First-principles data

Q: What does SOGGA give for Cd3SnS3Se (P4/mmm) (remark: doubtful: it includes the strain energy of another functional's geometry)?
A: The E_f is -0.5 eV per atom.

Task: estimate the GGA-PBEsol result for tetragonal BiCaNSr₂ (P4/mmm).
Answer: E_f -1.0 eV per atom

Task: estimate the MACE-MPA-0 (machine-learned potential) result for cubic S₂Ta (Pa3̄) (remark: doubtful: it includes the strain energy of another functional's geometry).
Answer: E_f -0.6 eV per atom
As measured, S2Ta (P63/mmc) has a formation enthalpy of -354 kJ/mol (powder, Kubaschewski's thermochemical tables).

Task: estimate the GGA-PBEsol result for Au9Zn2Cu (Cmmm).
Answer: E_f -0.1 eV per atom

Task: estimate the PET-OMat-S (machine-learned potential) result for trigonal CaCl₆NaSb (P312).
Answer: E_f -1.8 eV per atom

Q: What does HSE give for hexagonal Mg₇Tl (P6̄m2) (remark: doubtful: it includes the strain energy of another functional's geometry)?
A: The E_f is 0.0 eV per atom.

Q: What does r²SCAN give for a free-standing 2D crystal of SSe₃SnZr?
A: The E_f is -1.0 eV per atom.

Q: What does GGA-PBEsol give for rhombohedral CoMn (R3̄m) (remark: not the ground state; doubtful)?
A: The E_f is 0.0 eV per atom.

Q: What does OFR2 give for SrNiPtSn2 (P4/nmm) (remark: doubtful: it includes the strain energy of another functional's geometry)?
A: The E_f is -0.6 eV per atom.

Q: What does PET-OMat-S (machine-learned potential) give for orthorhombic AgIn₄LiPb₂Sr₂ (Amm2)?
A: The E_f is -0.3 eV per atom.

Q: What does r2SCAN+rVV10 give for cubic AlMn₆Ni (Pm3̄)?
A: The E_f is 0.1 eV per atom.

Q: What does rVV10 give for triclinic C₁₄H₄F₆N₄ (P1̄)?
A: The E_f is -0.5 eV per atom.

Task: estimate the rVV10 result for orthorhombic C₄H₁₁NO₂Se (Pmn2₁).
Answer: E_f -0.3 eV per atom

Task: estimate the r²SCAN result for Ag2CuGa2 (I4mm).
Answer: E_f 0.0 eV per atom

Q: What does GGA-PBEsol give for monoclinic BaCaIr₂O₈ (C2)?
A: The E_f is -1.5 eV per atom.

Task: estimate the PET-OMat-S+D3(BJ) (machine-learned potential) result for monoclinic AsBrTe (P2₁/m).
Answer: E_f -0.3 eV per atom

Task: estimate the GGA-PBEsol result for orthorhombic RuTi₃ (Immm).
Answer: E_f -0.4 eV per atom

Q: What does GGA-PBEsol give for tetragonal Co₃Ru₃TaTi (P4̄m2)?
A: The E_f is -0.2 eV per atom.

Q: What does r²SCAN give for triclinic Au₄Ba₂S₅SeSn₂Te₂ (P1) (remark: doubtful: it includes the strain energy of another functional's geometry)?
A: The E_f is -0.8 eV per atom.

Task: estimate the r²SCAN result for tetragonal Br₂O₆Sb₄Sr (I4/mmm) (remark: doubtful: it includes the strain energy of another functional's geometry).
Answer: E_f -1.5 eV per atom

Task: estimate the GGA-PBEsol result for tetragonal HgK₂SiTe₄ (I4̄2m).
Answer: E_f -0.5 eV per atom

Q: What does HSE give for NbRuGe (P-6m2)?
A: The E_f is -0.5 eV per atom.

Task: estimate the HSE result for monoclinic Al₅Pt₂Ti (P2/m).
Answer: E_f -0.6 eV per atom

Task: estimate the rMS-RPBEl result for PdNiInSb (P4mm) (remark: doubtful: it includes the strain energy of another functional's geometry).
Answer: E_f -0.2 eV per atom